Simulation summary

AgPd$_3$Zn$_4$ (No. 166) was studied in GGA-PBEsol, where its density equals 9.936 g/cm³, its mean distance to the nearest neighbour equals 2.631 Å, its lattice constant a equals 5.684 Å, its lattice constant c equals 12.34 Å, its mean distance from Ag to its 12 nearest neighbours equals 2.736 Å and its mean distance from Pd to its 12 nearest neighbours equals 2.736 Å.

Within r²SCAN, AlGaHfMoO$_8$ (No. 8) (remark: doubtful: the cell and its end members may not have kept one structure) is found to have an energy of mixing from Ga2HfMoO8 and Al2HfMoO8 in the Cm structure of 1.967 meV/atom.

Within PET-OMat-S+D3(BJ) (machine-learned potential), CsKSe$_3$ (No. 8) is found to have a volume of 33.7 Å³ per atom.

InS (P63/mmc) was studied in PBE0@PBE (remark: doubtful: the k-mesh, or the interpolation on it, may be too coarse), where its theoretical smallest direct gap equals 2.216 eV. As measured, InS (orthorhombic, Pnnm) has a smallest direct gap of 2.58 eV (single crystal, 10 K, optical absorption).

The (100) surface of chalcostibite CuSbS2 (Pnma) (6.0 Å film) was studied in PET-MAD-S 1.6 (machine-learned potential), where its surface energy equals 0.45 J/m².

ordered Sc$_{0.5}$In$_{0.5}$N(10$\bar{1}$0) surface (No. 166) (5.6 Å film) was studied in GGA-PBE (remark: doubtful: it includes the strain energy of another functional's geometry), where its surface energy equals 2.35 J/m².

A neutral vacancy on the Li sublattice (site 2 of 2) in Na$_3$Li$_3$CdBr$_8$ (No. 12) (30-atom cell) was studied in PBE0, where its theoretical gap between filled and empty levels equals 0.000 eV, its net spin moment of the cell equals 1 μB and its largest spin moment on one atom equals 0.113 μB.

ScAlO$_3$ (No. 161) was studied in GGA-PBE, where its hole mass (harmonic mean over directions) equals 1.090 m_e.